{"formula": "Mg2Cu4S3Te3", "sg": "P3m1", "xc": "PET-OMat-S (machine-learned potential)", "C44 [GPa]": 7.94, "Poisson's ratio (Voigt–Reuss–Hill average)": 0.413, "isotropic aggregate VP [km/s]": 3.844, "transverse sound velocity vt of the polycrystalline aggregate [km/s]": 1.481, "elastic Debye temperature θD [K]": 175.2}
{"formula": "TiSSe", "sg": "P-3m1", "case": "on the lattice of HfSSe", "xc": "PBE+D3(BJ)", "C44 [GPa]": 8.76}
{"formula": "Zr5AgSn3", "sg": "P6_3/mcm", "xc": "SevenNet-l3i5 (machine-learned potential)", "C44 [GPa]": 30.89, "Poisson's ratio (Voigt–Reuss–Hill average)": 0.333, "isotropic aggregate VP [km/s]": 4.559, "transverse sound velocity vt of the polycrystalline aggregate [km/s]": 2.283, "elastic Debye temperature θD [K]": 271.9}
{"formula": "PbRuO3", "sg": "Pm-3m", "xc": "PBEsol", "C44 [GPa]": 60.86, "max. atomic spin moment ms [μB]": 0.916, "Poisson's ratio (Voigt–Reuss–Hill average)": 0.341, "isotropic aggregate VP [km/s]": 5.375, "transverse sound velocity vt of the polycrystalline aggregate [km/s]": 2.640, "elastic Debye temperature θD [K]": 385.1}
{"formula": "MgZnAsI", "sg": "P3m1", "xc": "PET-MAD-S 1.6+D3(BJ) (machine-learned potential)", "C44 [GPa]": 4.47, "Poisson's ratio (Voigt–Reuss–Hill average)": 0.314}
{"formula": "Rb2SnPbI6", "sg": "P4/mmm", "xc": "PET-MAD-S 1.6 (machine-learned potential)", "C44 [GPa]": 3.55}
{"formula": "YSc2N3", "sg": "P-3m1", "xc": "PET-MAD-S 1.6+D3(BJ) (machine-learned potential)", "C44 [GPa]": 154.2, "Poisson's ratio (Voigt–Reuss–Hill average)": 0.169, "isotropic aggregate VP [km/s]": 8.671, "transverse sound velocity vt of the polycrystalline aggregate [km/s]": 5.471, "elastic Debye temperature θD [K]": 778.0}
{"formula": "In2PSb", "sg": "P-4m2", "xc": "LDA", "C44 [GPa]": 33.65, "Poisson's ratio (Voigt–Reuss–Hill average)": 0.297, "Vickers hardness HV from an empirical formula [GPa]": 4.008, "isotropic aggregate VP [km/s]": 4.102, "transverse sound velocity vt of the polycrystalline aggregate [km/s]": 2.206, "elastic Debye temperature θD [K]": 238.4}
{"formula": "geikielite (MgTiO3)", "sg": "R-3", "xc": "rigid-ion Morse (force field)", "C44 [GPa]": 56.63, "Poisson's ratio (Voigt–Reuss–Hill average)": 0.293, "isotropic aggregate VP [km/s]": 8.454, "transverse sound velocity vt of the polycrystalline aggregate [km/s]": 4.571, "elastic Debye temperature θD [K]": 692.1, "observed": "longitudinal speed of sound = 8.38 km/s (ilmenite structure, polycrystal), transverse speed of sound = 4.49 km/s (ilmenite structure, polycrystal), Debye temperature = 687 K (from elastic constants, from the density and sound velocities measured by Liebermann)"}
{"formula": "In2TeSe", "sg": "R3m", "xc": "PBE+D3", "C44 [GPa]": 9.07}
{"formula": "CdHgSeTe", "sg": "P3m1", "xc": "SevenNet-0 (machine-learned potential)", "C44 [GPa]": 8.17, "Poisson's ratio (Voigt–Reuss–Hill average)": 0.396, "isotropic aggregate VP [km/s]": 2.735, "transverse sound velocity vt of the polycrystalline aggregate [km/s]": 1.135, "elastic Debye temperature θD [K]": 118.4}
{"formula": "Ba2TiMnO6", "sg": "P4/mmm", "xc": "PET-OMat-S (machine-learned potential)", "remark": "not the ground state", "C44 [GPa]": 109.8}
{"formula": "LuYO3", "sg": "P3m1", "xc": "SevenNet-0 (machine-learned potential)", "C44 [GPa]": 73.58, "Poisson's ratio (Voigt–Reuss–Hill average)": 0.392, "isotropic aggregate VP [km/s]": 5.067, "transverse sound velocity vt of the polycrystalline aggregate [km/s]": 2.139, "elastic Debye temperature θD [K]": 303.7}
{"formula": "AlIn2N3", "sg": "P-3m1", "xc": "PET-OMAD-S (machine-learned potential)", "C44 [GPa]": 108.5, "Poisson's ratio (Voigt–Reuss–Hill average)": 0.247, "isotropic aggregate VP [km/s]": 6.779, "transverse sound velocity vt of the polycrystalline aggregate [km/s]": 3.930, "elastic Debye temperature θD [K]": 581.7}
{"formula": "Ga3NAs2", "sg": "I-4m2", "case": "on the lattice of Al3NAs2", "xc": "r2SCAN", "C44 [GPa]": 45.86, "Poisson's ratio (Voigt–Reuss–Hill average)": 0.312, "isotropic aggregate VP [km/s]": 5.552, "transverse sound velocity vt of the polycrystalline aggregate [km/s]": 2.900, "elastic Debye temperature θD [K]": 370.6}
{"formula": "L12 YAl3", "xc": "r2SCAN", "C44 [GPa]": 70.16, "Poisson's ratio (Voigt–Reuss–Hill average)": 0.170, "isotropic aggregate VP [km/s]": 6.856, "transverse sound velocity vt of the polycrystalline aggregate [km/s]": 4.323, "elastic Debye temperature θD [K]": 530.0}
{"formula": "In5Sb3As2", "sg": "I-4m2", "xc": "PBEsol", "C44 [GPa]": 28.16, "Poisson's ratio (Voigt–Reuss–Hill average)": 0.296, "Vickers hardness HV from an empirical formula [GPa]": 3.321, "isotropic aggregate VP [km/s]": 3.697, "transverse sound velocity vt of the polycrystalline aggregate [km/s]": 1.989, "elastic Debye temperature θD [K]": 207.1}
{"formula": "Pd4GeSi3", "sg": "R3", "xc": "MACE-MPA-0 (machine-learned potential)", "C44 [GPa]": 6.95}
{"formula": "HfNbN2", "sg": "P-6m2", "xc": "SevenNet-0 (machine-learned potential)", "C44 [GPa]": 117.0, "Poisson's ratio (Voigt–Reuss–Hill average)": 0.352, "isotropic aggregate VP [km/s]": 6.162, "transverse sound velocity vt of the polycrystalline aggregate [km/s]": 2.943, "elastic Debye temperature θD [K]": 439.8}
{"formula": "CsRbI2", "sg": "P-3m1", "xc": "MACE-MPA-0 (machine-learned potential)", "C44 [GPa]": 5.68}
{"formula": "Li2PbGeTe4", "sg": "I-4", "xc": "SevenNet-0+D3(BJ) (machine-learned potential)", "C44 [GPa]": 2.74, "Poisson's ratio (Voigt–Reuss–Hill average)": 0.448}
{"formula": "Sr2VNbO6", "sg": "P4/mmm", "xc": "PET-OMat-S (machine-learned potential)", "C44 [GPa]": 78.12}
{"formula": "Ge", "sg": "I4/mmm", "xc": "r2SCAN", "remark": "doubtful", "C44 [GPa]": 43.92, "Poisson's ratio (Voigt–Reuss–Hill average)": 0.233, "Vickers hardness HV from an empirical formula [GPa]": 6.367, "isotropic aggregate VP [km/s]": 4.926, "transverse sound velocity vt of the polycrystalline aggregate [km/s]": 2.908, "elastic Debye temperature θD [K]": 331.7, "observed": "Ge (Fd-3m): Poisson's ratio = 0.28, transverse speed of sound = 3.1 km/s (293 K); Ge (cubic, Fd-3m): longitudinal speed of sound = 5.295 km/s (0 K); Ge (diamond, Fd-3m): Vickers hardness = 780 kgf/mm²; Ge (phase not stated): Debye temperature = 374 K (low-temperature value)"}
{"formula": "Ni7Al2Sn2", "sg": "P-6m2", "xc": "PET-OMat-S (machine-learned potential)", "C44 [GPa]": 21.16}